Simulation summary

wurtzite indium nitride in P6$_{3}$mc, -0.75% biaxial strain in the (10-10) plane
functional: GFN1-xTB (tight binding)
remark: without LO-TO splitting
maximum zone-center phonon frequency (no LO-TO splitting): 436 cm⁻¹
observed: InN (F-43m): highest zone-centre phonon 457 cm⁻¹ (film, Raman scattering)

rock-salt barium telluride
functional: GGA-PBE
remark: doubtful; without LO-TO splitting
maximum zone-center phonon frequency (no LO-TO splitting): 89 cm⁻¹

monoclinic RuPt$_{3}$Ni$_{4}$Si$_{8}$ in Pm
functional: PET-OMat-S (machine-learned potential)
remark: without LO-TO splitting
maximum zone-center phonon frequency (no LO-TO splitting): 466 cm⁻¹

hexagonal ordered Mo$_{0.5}$W$_{0.5}$STe in P-6m2, +1.5% biaxial strain in the (0001) plane, other dimensions held
functional: PBE+D3(BJ)
remark: without LO-TO splitting
maximum zone-center phonon frequency (no LO-TO splitting): 401 cm⁻¹

triclinic Mg$_{4}$HfSnSi$_{2}$N$_{8}$ in P1
functional: PET-OMat-S (machine-learned potential)
remark: without LO-TO splitting
maximum zone-center phonon frequency (no LO-TO splitting): 822 cm⁻¹

orthorhombic Si$_{2}$N$_{2}$O (disilicon dinitride oxide) in Cmc2$_{1}$, at 16 GPa
functional: PET-OMAD-S (machine-learned potential)
remark: without LO-TO splitting
maximum zone-center phonon frequency (no LO-TO splitting): 1057 cm⁻¹

orthorhombic InS (indium monosulfide) in Pnnm, +1.2% biaxial strain in the (100) plane
functional: MACE-MPA-0 (machine-learned potential)
remark: doubtful: it relaxed to a cell whose proportions differ from the given one's by over 8%; without LO-TO splitting
maximum zone-center phonon frequency (no LO-TO splitting): 299 cm⁻¹
observed: unstrained InS (Pnnm): highest zone-centre phonon 317.6 cm⁻¹ (single crystal, 300 K, Raman scattering)

tetragonal ordered TiPtGe$_{0.5}$Si$_{0.5}$ in P-4m2
functional: PW91
remark: without LO-TO splitting
maximum zone-center phonon frequency (no LO-TO splitting): 330 cm⁻¹

trigonal Sc$_{3}$InGa$_{2}$N$_{6}$ in P3m1, -2.4% biaxial strain in the (0001) plane
functional: r²SCAN
remark: without LO-TO splitting
maximum zone-center phonon frequency (no LO-TO splitting): 713 cm⁻¹

trigonal ordered CdS$_{0.5}$Te$_{0.5}$ in P3m1, +3% biaxial strain in the (0001) plane, other dimensions held
functional: LDA
remark: without LO-TO splitting
maximum zone-center phonon frequency (no LO-TO splitting): 249 cm⁻¹

tetragonal Rb$_{4}$HCl$_{3}$ in P4/mmm, -1% biaxial strain in the (100) plane
functional: GGA-PBEsol
remark: without LO-TO splitting
maximum zone-center phonon frequency (no LO-TO splitting): 558 cm⁻¹

rhombohedral PbSnBr$_{4}$ in R-3m
functional: LDA
remark: without LO-TO splitting
maximum zone-center phonon frequency (no LO-TO splitting): 169 cm⁻¹

zinc-blende boron arsenide
functional: optB88-vdW
remark: without LO-TO splitting
maximum zone-center phonon frequency (no LO-TO splitting): 682 cm⁻¹
observed: highest zone-centre phonon 697.7 cm⁻¹ (zinc blende, single crystal, Raman spectroscopy)

orthorhombic ordered Sn$_{2.25}$Si$_{0.75}$O$_{4}$ in C222
functional: MACE-MPA-0 (machine-learned potential)
remark: without LO-TO splitting
maximum zone-center phonon frequency (no LO-TO splitting): 648 cm⁻¹

W2Mo2S5Se3 in P3m1, +1.2% biaxial strain in the (0001) plane
functional: PET-MAD-S 1.6+D3(BJ) (machine-learned potential)
remark: without LO-TO splitting
maximum zone-center phonon frequency (no LO-TO splitting): 423 cm⁻¹

hexagonal LaIr$_{5}$ in P6/mmm
functional: GGA-PBEsol
remark: without LO-TO splitting
maximum zone-center phonon frequency (no LO-TO splitting): 196 cm⁻¹